First-principles data

With r2SCAN, we obtain for SiPd (space group I-4m2) a density of states within about 0.2 eV of the Fermi level of 0.505 states/eV per atom and a mean Fermi velocity of 7.181 10⁵ m/s. Calculations on NaCl-type gallium nitride with PET-OMAD-S+D3(BJ) (machine-learned potential) yield a volume of 9.2 Å³/atom. As measured, GaN (P63mc) has a volume of 11.52 Å³/atom (diffraction). With PBE, we obtain for Mg2ScNbO6 (space group P4/mmm) a calculated smallest direct gap of 1.689 eV. With HSE06@PBE, we obtain for LiBeAs (space group P63/mmc) a calculated band gap of 2.04 eV.